Computed values

La2TcFeSi2 (P-4m2) by r2SCAN+rVV10 => D_calc 6.46 g/cc, ΔE vs. competing phases 46 meV/atom, atomization energy per atom 5.49 eV/atom, Fermi-level density of states 0.49 per eV per atom
MnO2 (Cmmm, No. 65) by r2SCAN+U (remark: the magnetic order is undecided) => maximum local moment m_max 2.73 μB, J_s 0.05 T, unsigned degree of spin polarisation at E_F 100 %, energy gain of the FM state over the most stable alternative spin configuration -6 meV per magnetic atom; vs measured: MnO2 (P42/mnm): ordered moment = 2.34 μB (for Mn)
TbAuO2 (R-3m, No. 166) by DFT (r2SCAN) (remark: 4f levels left out) => theoretical band gap E_g 3.1 eV
Sr2BiScO6 (P21/c, No. 14) by hybrid DFT (HSE06) => theoretical band gap E_g 3.7 eV
Cs3Mn2Fe4As6 (Immm, No. 71) by DFT (r2SCAN) => atomic volume 25 Å³ per atom
MAB phase Mo2AlB2 by DFT (r2SCAN) => atomic volume 11 Å³ per atom
Ba2Sn3O7(OH)2 (P-1) by r2SCAN+rVV10 => atomic volume 13 Å³ per atom
Li3MnN2 (Ibam, No. 72) by DFT (r2SCAN) => atomic volume 10 Å³ per atom
Li3MgNi4O8 (R-3m, No. 166) by DFT (r2SCAN) => formation energy -1.7 eV/atom
CaSO4 (I41/amd, No. 141) by DD-r2SCANH => theoretical band gap E_g 10.5 eV
BaYCo4O7 (Cm, No. 8) by r2SCAN+U => D_calc 5.38 g/cc
Mg2VMoO6 (R3, No. 146) by DFT (r2SCAN) => D_calc 4.69 g/cc, atomization energy per atom 5.64 eV/atom, Fermi-level density of states 0.32 per eV per atom
SrSi2 (P4332, No. 212) by r2SCAN+rVV10 => D_calc 3.44 g/cc, ΔE vs. competing phases -36 meV/atom, atomization energy per atom 4.30 eV/atom, Fermi-level density of states 0.12 per eV per atom; vs measured: density = 3.35 g/cm³ (cubic)
MnCo3Ge2 (P-3m1, No. 164) by DFT (r2SCAN) => atomic volume 12 Å³ per atom
Be3Sb2 (Ia-3) by DFT (r2SCAN) => magnetization M 0.0 Bohr magnetons per atom
CaAl2Te4 (I422) by r2SCAN+rVV10 => formation energy -0.9 eV/atom
Cd2Mn3S5 (R3m, No. 160) by r2SCAN+rVV10 => atomic volume 23 Å³ per atom
Pb3PO2F7 (Amm2, No. 38) by r2SCAN+rVV10 => formation energy -2.5 eV/atom
Th4Pa3Ru3 (Pnma, No. 62) by DFT (r2SCAN) => D_calc 12.46 g/cc, ΔE vs. competing phases 29 meV/atom, atomization energy per atom 6.55 eV/atom, Fermi-level density of states 1.16 per eV per atom
Rh2NbSb (I4/mmm, No. 139) by DFT (r2SCAN) => magnetization M 0.0 Bohr magnetons per atom
FeO (P-1, No. 2) by r2SCAN+U (remark: the magnetic order is undecided) => magnetization M 0.1 Bohr magnetons per atom
MoPt5Si (P4/mmm) by DFT (r2SCAN) => D_calc 16.93 g/cc, ΔE vs. competing phases 65 meV/atom, atomization energy per atom 5.98 eV/atom, Fermi-level density of states 0.56 per eV per atom
ScSF (P4/nmm, No. 129), spin-unpolarized by DFT (PBE) => bulk modulus B_0 117 GPa
KNa2BiF6 (Pmn21, No. 31) by DFT (r2SCAN) => formation energy -2.8 eV/atom